| Compound | Space group | Case | Theory | Remark | Result | experiment |
|---|---|---|---|---|---|---|
| ordered Mg0.6Zn0.4O | R-3m | - | LAK | doubtful: it includes the strain energy of another functional's geometry | enthalpy of formation -2.47 eV/atom | - |
| Ga2AlSbTe3 | Cm | - | PET-OMAD-S (machine-learned potential) | - | enthalpy of formation -0.24 eV/atom | - |
| Zr2Ru3PdSi3 | Amm2 | - | DFT (r2SCAN) | - | enthalpy of formation -0.80 eV/atom | - |
| ZrNi2Al | P6_3/mmc | - | hybrid DFT (HSE06) | - | volume 14.4 Å3/atom | - |
| cubic double perovskite Ba2ScTaO6 | - | - | DFT-PBEsol | - | frequency of the lowest Γ-point optical mode (negative values denote imaginary frequencies) 84.76 cm-1 | - |
| Ni2GeSb | P-6m2 | - | r2SCAN+rVV10 | - | volume 15.3 Å3/atom | - |
| ordered In0.4Ga0.2Al0.4Sb | R3m | - | DFT (r2SCAN) | - | frequency of the lowest Γ-point optical mode (negative values denote imaginary frequencies) 29.02 cm-1; average lattice thermal conductivity at 300 K 14.21 W/m·K; κL (⊥ c, 300 K) 16.70 W/m·K; orientation-averaged phonon thermal conductivity at 300 K for isotopically pure material 14.41 W/m·K | - |
| RbPbIrH6 | P3m1 | - | PET-OMAD-S (machine-learned potential) | - | elastic stiffness c44 28.27 GPa; Poisson's ratio (Voigt–Reuss–Hill average) 0.191; polycrystalline P-wave velocity 2.886 km s⁻¹; aggregate shear-wave velocity VS 1.784 km s⁻¹; Debye temperature (elastic) 239.5 K | - |
| HfTa2Ru3 | P4/mmm | on the lattice of HfZr2Ru3 | AM05 | - | electronic density of states near the Fermi level (within about 0.2 eV) 1.284 states/eV per atom | - |
| AgCuIn2Te4 | I-4 | at 1 GPa | DFT (r2SCAN) | - | frequency of the lowest Γ-point optical mode (negative values denote imaginary frequencies) 37.83 cm-1 | - |
| PdB | Cmcm | - | DFT (r2SCAN) | - | density 9.333 g cm⁻³; average nearest-neighbour interatomic distance 2.010 Å; cell length a 3.474 Å; b-axis length 7.673 Å; c-axis length 3.130 Å; average Pd-site bond length (7 nearest neighbors) 2.405 Å | - |
| Ag3SO4F | P-43m | -1% uniaxial strain along [110] | DFT (r2SCAN) | - | volume 13.8 Å3/atom | - |
| Ba2SrCa3As6 | R32 | - | SCAN | - | mixing energy relative to BaCaAs2 and SrCaAs2 in the P-6m2 structure 6.751 meV per atom | - |
| Cs2AgTaSe4 | Fddd | +1% uniaxial strain along [010] | hybrid DFT (HSE06) | - | calculated VBM–CBM gap 2.97 eV | - |
| AlB4P3As2 | R3m | at 1.5 GPa | DFT-PBEsol | - | calculated VBM–CBM gap 0.00 eV | - |
| NiAl3 | C2/m | +2% uniaxial strain along [100], other dimensions held | DFT-PBEsol | - | frequency of the lowest Γ-point optical mode (negative values denote imaginary frequencies) 83.24 cm-1 | - |
| ReSeTe | P3m1 | - | vdW-DF-cx | - | electronic density of states near the Fermi level (within about 0.2 eV) 0.783 states/eV per atom; average electron speed at the Fermi level 3.455 10⁵ m/s | - |
| B20 NiSi | P213 | -2.4% uniaxial strain along [111] | TASK | - | electronic density of states near the Fermi level (within about 0.2 eV) 0.280 states/eV per atom | - |
| NbMo7 | Im-3m | - | hybrid DFT (HSE06) | - | calculated VBM–CBM gap 0.00 eV | - |
| Mg2Hg2Se3Te | R3m | -1% biaxial strain in the (11-20) plane | DFT (r2SCAN) | - | cell length a 4.366 Å; c-axis length 42.12 Å; density 5.778 g cm⁻³; average nearest-neighbour interatomic distance 2.616 Å; shortest Se–neighbor distance in the first coordination shell 2.560 Å; maximum first-shell bond length around selenium 2.684 Å | - |
| MgZnSe2 | Pmn21 | on the lattice of MgCdSe2 | PET-OMAD-S (machine-learned potential) | without LO-TO splitting | top zone-centre optical mode 247 cm-1 | - |
| HfZr4Zn3 | P4/mmm | - | PET-OMat-S (machine-learned potential) | - | bulk modulus 102 GPa | - |
| PtBiS | P213 | - | SCAN | - | volume 21.0 Å3/atom | - |
| TiCuSi2 | P4/nmm | - | PET-OMat-S (machine-learned potential) | - | frequency of the lowest Γ-point optical mode (negative values denote imaginary frequencies) 140.3 cm-1 | - |
| HfTiPd6Zn4 | I4/mmm | - | vdW-DF-C09 | doubtful: it includes the strain energy of another functional's geometry | enthalpy of formation -0.58 eV/atom | - |
| Zr4AuAlN2 | P-6m2 | - | DFT-PBEsol | without LO-TO splitting | top zone-centre optical mode 518 cm-1 | - |
| ordered YSc0.5In0.5N2 | R3m | - | DFT-PBEsol | - | directionally averaged hole effective mass (harmonic mean) 0.421 mₑ | - |
| Ta2CrIr | P4/mmm | at 4 GPa | HSEsol | - | calculated VBM–CBM gap 0.00 eV | - |
| GaNbO4 | C2/m | +4.5% biaxial strain in the (010) plane, other dimensions held | AK13 | - | calculated VBM–CBM gap 3.94 eV | - |
| scheelite-type ZrGeO4 | - | +1.5% biaxial strain in the (001) plane, other dimensions held | DSH | - | calculated lowest direct band-gap energy E_dir 6.910 eV | - |
| 3R-MoS2 | - | - | PET-MAD-S 1.6+D3(BJ) (machine-learned potential) | - | volume 17.8 Å3/atom | volume = 17.61 Å³/atom (diffraction) |
| CaPbF6 | R-3 | - | DFT (r2SCAN) | doubtful: two programs disagree under PBEsol | frequency of the lowest Γ-point optical mode (negative values denote imaginary frequencies) 91.01 cm-1 | - |